compound	space group	case	functional	remark	result	experiment
ordered Cd0.2Zn0.8O	Imm2, No. 44	-	evGW0@r2SCAN	-	theoretical widest DOS gap near the Fermi level EF 1.692 eV; theoretical energy gap between occupied and unoccupied states 1.692 eV	-
Mg3Zn3S5Se	Cm, No. 8	(010)-oriented surface, slab thickness = 11.8 Å	DFT-PBEsol	-	theoretical band gap 2.59 eV	-
ZrSnS4	C2/c, No. 15	atomically thin sheet, 2 ML	HSE06+D3	-	energy of cleavage 0.23 J m-2	-
Ti2WSi2	-	film, in (101) orientation,, thickness ≈ 11 Å, indices referred to the ordered cell, Zr substituted for the outermost Ti	DFT (LDA)	-	near-Fermi-level density of states (DOS, window half-width ≈ 0.2 eV) 0.529 states/eV per atom	-
MnCoNiSe3	-	atomically thin sheet	r2SCAN+rVV10	doubtful	E_vac − EF 5.18 eV	-
ZrCu6Ga6	C2/m	neutral Ga vacancy (site 2 of 3), 26-atom cell, from the pure elements	DFT-PBEsol	-	energy of formation 1.61 eV	-
chalcopyrite-type CuPN2	-	chlorine on the nitrogen site, site fraction 1/16	optB88-vdW	doubtful: it includes the strain energy of another functional's geometry	ΔE_sub 4.38 eV	-
NbV3O10	P1, No. 1	-	DFT-PBEsol	-	hole effective mass mh* harmonically averaged over directions 2.933 m₀; ΔE_mix vs. C2/c Nb2O5 and C2/c V2O5 4.952 meV per atom	-
TiIrO4	Pmn21, No. 31	neutral antisite iridium on the titanium sublattice, 48-site supercell	hybrid DFT (HSE06)	-	near-Fermi-level density of states (DOS, window half-width ≈ 0.4 eV) 0.229 states/eV per atom	-
Pb6Se5	C2/m, No. 12	(010)-oriented surface, slab thickness = 19.0 Å	MACE-MPA-0 (machine-learned potential)	-	γ_surf 0.25 J m-2	-
KScO2	P63/mmc	-	DFT-PBEsol	-	mean atomic volume 13.4 Å^3/atom	-
CuO	P42/mmc, No. 131	-	DFT (LDA)	-	near-Fermi-level density of states (DOS, window half-width ≈ 0.4 eV) 0.559 states/eV per atom	-
Ta2RuFe3	P63/mmc, No. 194	neutral iron vacancy, 36-atom supercell, referenced to the pure elements	hybrid DFT (HSE06)	doubtful: it includes the strain energy of another functional's geometry	energy of formation 1.84 eV	-
CrIr2Rh	I4/mmm	(100) surface, 5.7 Å film	DFT (r2SCAN)	-	net magnetization 0.56 μB per atom	-
Cs2PbZn2S4	C2/m, No. 12	(010)-oriented surface, slab thickness = 4.0 Å	DFT (r2SCAN)	-	γ_surf 0.29 J m-2	-
LiLa2RuO6	C2/m, No. 12	-	PBEsol+SOC	not the ground state; doubtful: the moment doesn't fit the electron count, so bands are partly filled on this k-mesh	maximum spin magnetic moment on a single atom 1.877 μ_B; magnitude of the largest atomic orbital magnetic moment 0.024 μ_B	LiLa2RuO6 (P21/c): ordered moment = 2.2 μB (powder, for Ru, neutron diffraction)